[GGA-PBEsol] TiBr2 in P-3m1, No. 164 (remark: it relaxed far from the starting structure): lattice constant a = 3.441 Å, lattice constant c = 6.914 Å [measured: a = 3.63 Å]
[LAK] titanite (CaTiSiO5) in C2/c, No. 15: lattice constant a = 6.608 Å, lattice constant b = 8.740 Å, lattice constant c = 7.064 Å, cell angle β = 113.88 degrees
[PBE0] In(OH)3 in R-3, No. 148: formation energy = -1.31 eV per atom [measured: In(OH)3 (Im-3): formation enthalpy = -895.4 kJ/mol, or -1.326 eV/atom (298 K)]
[BEEF-vdW] KV2O4(IO3)3 in Ima2, No. 46: calculated band gap = 1.70 eV
[MS2] Cr3B4 in Immm: volume = 8.0 Å³ per atom [measured: volume = 8.20 Å³/atom (diffraction)]
[r2SCAN+D4] GdFeO3 in Pnma, No. 62 (remark: with HSE06's ε∞): highest phonon at Γ with LO-TO splitting = 671 cm⁻¹
[LC-ωPBE] LiInS2 in Pna21, on the r2SCAN structure: calculated least direct gap = 8.26 eV [measured: band gap = 3.59 eV (298 K)]
[B3LYP] erlichmanite (OsS2): formation energy = -0.43 eV per atom [measured: formation enthalpy = -0.5044 eV/atom (298 K)]